DFT results

formula, space group, method, result, expt.
CsCl-type CsBr, Pm-3m, r2SCAN0, highest Γ phonon frequency (with NAC) 111 1/cm; longitudinal-optical (LO) phonon frequency at the Brillouin zone center 111 1/cm, zone-centre LO phonon 112 cm⁻¹ (infrared reflectivity oscillator fit)
DyFeO3, Pnma, "r2SCAN+D4, with HSE06's ε∞", ε(0) 27.6, "static permittivity 24.2 (along b, 2 K, LCR meter at 27 kHz)"
Cs2PdSe8, I41/acd, hybrid DFT (HSE06), volume 35.6 Å^3/atom, -
B2 RuGa, -, vdW-DF-cx, spin magnetic moment of Ru 0.00 μ_B, -